MnCo₂Ni (space group Pmma, No. 51); PET-OMat-S (machine-learned potential); shear modulus (Hill average) 92.50 GPa; Young's modulus (Hill average) 209.5 GPa
AuTe₂I (space group Pmma, No. 51), [010]–[100] shear strain: +1.5%; PBE (remark: doubtful); density of states within about 0.2 eV of the Fermi level 0.146 states/eV per atom
h-boron nitride (space group P6₃/mmc, No. 194), uniaxial strain ε = -1.6% along [112̄0]; PBE (remark: doubtful: the cell may not be fully relaxed); mean electron mass 0.53 m_e
ordered VTe₁.₅S₀.₅, 2D form; PBEsol; mean distance to the nearest neighbour 2.491 Å; height between the outermost atoms 3.664 Å; lattice constant a 3.396 Å; lattice constant b 5.915 Å; mean distance from the V site to its 6 nearest neighbours 2.591 Å
calcium chloride, 2D form; HSE06; computed smallest direct gap 7.528 eV
PbTiO3 (space group R3m), on the lattice of BaTiO3; PBEsol (remark: without LO-TO splitting); top optical phonon 554 cm-1; vs measured: unstrained PbTiO3 (tetragonal perovskite, P4mm): highest zone-centre phonon 626.8 cm⁻¹ (ceramic, 300 K, unpolarised Raman)
BZO (space group I4/mcm, No. 140), uniaxial strain ε = -1.5% along [001]; PBEsol; computed band gap 3.15 eV; vs measured: unstrained BaZrO3 (cubic perovskite, Pm-3m): band gap 4.8 eV (powder, UV-visible spectroscopy)
CuGaSiO₄ (space group Cc, No. 9), biaxially strained by +1% in the (001) plane; PBE; hole mass (harmonic mean over directions) 3.123 m_e; energy relative to the unstrained cell 1.094 meV/atom; mean in-plane stress, positive in tension 1.466 GPa
ZnSiN2 (space group P-6m2); r2SCAN; density of states within about 0.2 eV of the Fermi level 0.254 states/eV per atom; mean Fermi velocity 5.160 10⁵ m/s
WTiO₄ (space group Cmmm, No. 65), uniaxial strain ε = +1% along [001]; PBEsol; density of states within about 0.2 eV of the Fermi level 0.597 states/eV per atom; energy relative to the unstrained cell 0.938 meV/atom; uniaxial stress, positive in tension 2.893 GPa
AuAlSe₂, 2D form, biaxial in-plane strain ε = +0.75%; PBE0@PBE; computed band gap 2.02 eV
ordered SnGe₀.₅Si₁.₅N₄ (space group C2, No. 5), biaxially strained by -0.8% in the (001) plane; PET-OMat-S (machine-learned potential); energy relative to the unstrained cell 1.928 meV/atom; mean in-plane stress, positive in tension -3.228 GPa
GaScO₃ (space group P3m1, No. 156); LDA; computed smallest direct gap 1.648 eV
Sr₂HfNbO₆ (space group P4/mmm, No. 123); LDA (remark: doubtful: it includes the strain energy of another functional's geometry); energy of formation -3.44 eV/atom
zinc blende gallium bismuthide, uniaxial strain ε = +0.8% along [001]; r2SCAN; energy relative to the unstrained cell 0.265 meV/atom; uniaxial stress, positive in tension 0.338 GPa
HgNiO₂ (space group R3̄m, No. 166); LDA (VWN); computed band gap 0.00 eV
Zr₂Mo₂C₃Si (space group P6₃mc, No. 186), uniaxial strain ε = -0.75% along [11̄00]; r2SCAN; mean transverse strain 0.216 %
Nb7Co6 (space group R-3m), -0.5% uniaxial strain along [0001]; MS2; computed band gap 0.00 eV
RuIrO₄ (space group P2₁/c, No. 14), biaxially strained by -4.5% in the (001) plane; r2SCAN; density of states within about 0.4 eV of the Fermi level 0.529 states/eV per atom; energy relative to the unstrained cell 66.96 meV/atom; mean in-plane stress, positive in tension -24.85 GPa
KGaSe₂ (space group I4̄2d, No. 122), +2.4% biaxial strain in (001), no Poisson relaxation; r2SCAN; energy relative to the unstrained cell 8.215 meV/atom; mean in-plane stress, positive in tension 1.876 GPa
MgPb (space group Pmma); EAM (force field) (remark: doubtful: it relaxed to a cell whose proportions differ from the given one's by over 8%); volume 25.7 Å³/atom
mitrofanovite Pt₃Te₄; rev-vdW-DF2 (remark: doubtful); energy of formation -0.35 eV/atom
Hf₂CoNi₃Si₄ (space group C222, No. 21), -2.25% biaxial strain in (100), no Poisson relaxation; SevenNet-l3i5 (machine-learned potential); energy relative to the unstrained cell 20.76 meV/atom; mean in-plane stress, positive in tension -11.50 GPa
zinc blende molybdenum mononitride; rSCAN (remark: doubtful: it includes the strain energy of another functional's geometry); energy relative to the P63mc structure 386.6 meV/atom
MnCoAlSi (space group F-43m), -0.75% uniaxial strain along [111]; PBE (remark: doubtful); density of states within about 0.2 eV of the Fermi level 0.737 states/eV per atom
silicon carbide (space group P3m1, No. 156), biaxially strained by -1.5% in the (101̄0) plane; PBE+D3(BJ); hole mass (harmonic mean over directions) 0.565 m_e; vs measured: unstrained SiC (phase not stated): hole mass 1 m_e (mean value)
CsFeZrF₇ (space group Cmcm, No. 63); r2SCAN; largest spin moment on one atom 3.730 μB
molybdenum ditelluride, 2D form, uniaxially strained by +4.8% along a shortest lattice vector, transverse dimensions unchanged; PBEsol; computed band gap 0.99 eV
LiMgSn (space group P63/mmc), on the lattice of LiHgSn; r2SCAN+SOC (remark: doubtful); density of states within about 0.2 eV of the Fermi level 0.332 states/eV per atom
zinc-blende InSb (space group F-43m), +1% uniaxial strain along [111], other dimensions held; PET-MAD-S 1.6 (machine-learned potential); lowest optical phonon at the zone centre (negative if imaginary) 171.7 cm⁻¹
Mo4GaSe8 (space group F-43m), +0.8% biaxial strain in the (001) plane; PBE (remark: doubtful: the smearing may have much effect on the result); net moment 0.09 μB/atom
NaBiS2 (space group R-3m), +1% uniaxial strain along [11-20]; r2SCAN; energy relative to the unstrained cell 0.580 meV/atom; uniaxial stress, positive in tension 0.777 GPa